Simulation summary

Compound & Space group & System & Functional & Mean atomic volume [A^3/atom] & measured \\
\hline
Mg$_{2}$HgSeTe$_{2}$ & I-4m2 & - & PET-OMAD-S (machine-learned potential) & 31.2 & - \\
Rb2Pd3Te4 & Fddd & - & PBEsol & 30.4 & - \\
Ag2Pb & Fm-3m & - & LDA & 22.6 & - \\
SiGe$_{3}$ & P-4m2 & -2% (001) biaxial strain & GFN1-xTB (tight binding) & 23.2 & - \\
TiHfCN & P4/mmm & +1.5% (001) biaxial strain & PBE & 11.3 & - \\
lanthanum scandate & I4/mcm & - & PBE & 13.4 & LaScO3 (Pnma): volume 13.31 Å³/atom (diffraction) \\
NbMoTe$_{4}$ & P-6m2 & - & rev-vdW-DF2 & 25.9 & - \\
γ′-trinickel aluminide & Pm-3m & uniaxial strain ∥ [001]: +0.8% & MEAM (force field) & 11.4 & - \\
MgLu$_{2}$In & Fm-3m & - & MACE-MPA-0 (machine-learned potential) & 25.3 & - \\
Ge4SSe7 & C2 & - & PBE & 29.1 & - \\
cubic perovskite calcium stannate & - & - & rigid-ion Morse (force field) & 12.9 & volume 12.28 Å³/atom (diffraction) \\
Ta$_{2}$NbC$_{3}$ & P-6 & - & PET-OMat-S (machine-learned potential) & 12.3 & - \\
In$_{4}$P$_{3}$As & Amm2 & - & PBEsol & 26.1 & - \\
L1₀-ordered AgAu & - & uniaxial strain ∥ [100]: +1% & EAM (force field) & 16.8 & - \\
Cu$_{3}$Sn & P6$_{3}$/mmc & - & PET-OMAD-S (machine-learned potential) & 13.8 & Cu3Sn (Cmcm): volume 14.29 Å³/atom (293 K, diffraction) \\
fluorite-type nickel disilicide & - & P = 3 GPa & PW91 & 13.3 & NiSi2 (Fm-3m) at ambient pressure: volume 13.17 Å³/atom (diffraction) \\